When GaInSc2O6 in P-3m1 is calculated with WC, the mean electron mass is 0.29 electron masses.
We ran PET-OMAD-S (machine-learned potential) on Cd4SSeTe2 in P3m1 and found that its volume is 30.2 Å³ per atom.
We ran PET-OMat-S (machine-learned potential) on α-AlLiO2 ((0001) in-plane biaxial strain of -0.5%) and found that its energy relative to the unstrained cell is 0.604 meV/atom and its mean in-plane stress, positive in tension is -2.394 GPa.
We ran PW91 on TiW4CN4 in P3m1 and found that its calculated band gap is 0.00 eV.
When CuAu-ordered AlGaN2 ((001) in-plane biaxial strain of -2%) is calculated with PBE, the calculated band gap is 2.74 eV.
When CoPtSi4 in I41/amd (on the lattice of CoNiSi4) is calculated with PBEsol, the density of states within about 0.4 eV of the Fermi level is 0.187 states/eV per atom.
We ran r2SCAN on MgCu2 in P6/mmm (on the lattice of LaCu2) and found that its density of states within about 0.2 eV of the Fermi level is 0.351 states/eV per atom and its mean Fermi velocity is 9.938 10⁵ m/s.
When hexagonal close-packed Os ((11-20) in-plane biaxial strain of +1%) is calculated with LDA (remark: without LO-TO splitting), the top optical phonon is 210 cm⁻¹.
In the lab, Si0.5Ge0.5 (diamond-type random alloy, Fd-3m) shows a highest zone-centre phonon of 490 cm⁻¹ (film, 300 K, Raman scattering). We ran GFN1-xTB (tight binding) on wurtzite SiGe in P63mc (+2.4% biaxial strain in the (10-10) plane, other dimensions held) (remark: without LO-TO splitting) and found that its top optical phonon is 310 cm⁻¹.
When Al6Cu6Lu in Immm ((001) in-plane biaxial strain of -0.8%) is calculated with PBE, the lattice constant a is 5.036 Å, the lattice constant b is 8.506 Å, the lattice constant c is 8.750 Å, the density is 6.363 g/cm³, the mean distance to the nearest neighbour is 2.582 Å and the shortest distance from Cu to its first shell of neighbours is 2.515 Å.
When Al4ZnAg2Pd in Amm2 ((010) in-plane biaxial strain of +1.6%) is calculated with WC, the density of states within about 0.2 eV of the Fermi level is 0.272 states/eV per atom and the mean in-plane stress, positive in tension is 2.361 GPa.
We ran LDA on AgK2I3 in P-3m1 and found that its calculated band gap is 2.20 eV.